First-principles data

According to LAK, Al2CdGeN4 in I-42m (using the ZnAl2GeN4 cell parameters) has a calculated electronic band gap of 3.4 eV. At the vdW-DF level, CsKRb2Te2 in P-3m1 shows a calculated electronic band gap of 1.5 eV. At the HSE06 level, Ag2GeHgS3Te in Cm (+3% biaxial strain in (001), no Poisson relaxation) shows a calculated electronic band gap of 0.8 eV. According to r²SCAN, Cd2HgS3 in P63mc has a calculated electronic band gap of 0.8 eV. According to HSE06, Hf2Ru in I4/mmm (using the Ti2Ru cell parameters) has a calculated electronic band gap of 0.0 eV. According to HSE06, IrRbS2 in R-3m has a calculated electronic band gap of 2.3 eV. According to mBEEF, InO in I4/mmm (P = 2 GPa) has a calculated electronic band gap of 1.1 eV. At the PBEsol level, CHfN2Zr2 in Imm2 shows a calculated electronic band gap of 0.0 eV. According to r²SCAN, As2In5NP2 in R3m (P = 2 GPa) has a calculated electronic band gap of 0.0 eV. According to HSE06, rocksalt-derived Mg2N3Nb in C2/m has a calculated electronic band gap of 1.8 eV. At the HSE06 level, TiSe2 in P21/m (remark: doubtful: it relaxed to a cell whose proportions differ from the given one's by over 8%) shows a calculated electronic band gap of 0.5 eV. Experimentally, TiSe2 (1T, normal state (1x1x1), P-3m1) has a band gap of 0.08 eV (300 K, ARPES). At the HSE06+D3 level, HfS2 in R-3m shows a calculated electronic band gap of 1.9 eV. When HfS2 (phase not stated) is measured, the band gap is 1.96 eV (single crystal, 298 K, indirect, E perpendicular to c, optical transmission).